First-principles data

crystal; space group; case; functional; remark; result; experimental value
As₃In₅P₂; C2, no. 5; -; DFT (PBEsol); -; elastic Debye temperature θ_D 256.0 K; -
(10-11)-oriented PdRh surface; P-3m1, no. 164; slab thickness = 9.1 Å; TM; -; vacuum work function 4.89 eV; -
C₂Hf₄MoN₄Nb; P1, no. 1; -; PET-MAD-S 1.6 (machine-learned potential); -; E_f -1.33 eV per atom; -
chalcopyrite LGSe; -; -; AM05; -; calculated energy gap 2.15 eV; band gap = 3.4 eV (powder, optical band gap)
wadsleyite (magnesium orthosilicate); Imma, no. 74; chromium-for-silicon substitution (CrSi), site fraction 1/4; HSE06 hybrid DFT; -; "calculated largest spacing between adjacent energy levels near the Fermi level 3.856 eV; calculated occupied-unoccupied gap 3.856 eV; total spin magnetic moment of the cell 2 μ_B"; undoped Mg2SiO4 (forsterite, Pnma): band gap = 8.4 eV (single crystal)
GeKLaSe₄; P2₁, no. 4; chlorine-for-selenium substitution (ClSe) (site 4 of 4), site fraction 1/16; r2SCAN meta-GGA; -; "unit cell dimension a 7.009 Å; lattice constant b 7.144 Å; unit-cell edge length c 9.033 Å; mean distance between the dopant and the closest atom 2.843 Å; change in average atomic volume 0.642 %"; -
(11-20)-oriented Al₂CoTi surface; R-3m, no. 166; slab thickness = 8.3 Å; WC; -; vacuum work function 3.47 eV; -
MoNbSeTe₃; P3m1, no. 156; neutral interstitial fluorine (Fᵢ), 24 atoms/cell; r2SCAN meta-GGA; -; "density of states within about 0.4 eV of the Fermi energy 0.347 states/eV per atom; spin polarisation near the Fermi level -24.49 %; total spin magnetic moment of the cell 2.32 μ_B; highest spin moment of any atom 0.344 μ_B"; -
YPt2Cu2; I4/mmm; (100) surface, 7.5 Å film; mTASK; -; density of states within about 0.2 eV of the Fermi energy 0.284 states/eV per atom; -
InN₇Sc₅Y; Cm, no. 8; neutral yttrium on the scandium site (YSc) (site 3 of 5), 28-atom supercell, referenced to the pure elements; PET-OMat-S (machine-learned potential); -; defect formation enthalpy ΔH_f 0.58 eV; -
(0001)-oriented Au₃CaZn₃ surface; P6₃/m, no. 176; slab thickness = 4.2 Å; HSE12; doubtful; calculated energy gap 0.44 eV; -
Hg2SSe; I-42d; (110) surface, 8.5 Å film; DFT (PBEsol); -; IP 5.40 eV; -